Computed values

Crystal & Case & Method & Calculated smallest direct gap [eV] & experiment \\
\hline
CdI2-type hafnium diselenide & +0.5% biaxial strain in the (0001) plane & GW (G₀W₀@PBE) & 2.076 & unstrained HfSe2 (1T, P-3m1): smallest direct gap 2.02 eV (reflectivity) \\
wurtzite aluminum nitride & +2% biaxial strain in the (0001) plane & PBE0@PBE & 5.807 & unstrained AlN (P63mc): band gap 6.02 eV (298 K, direct) \\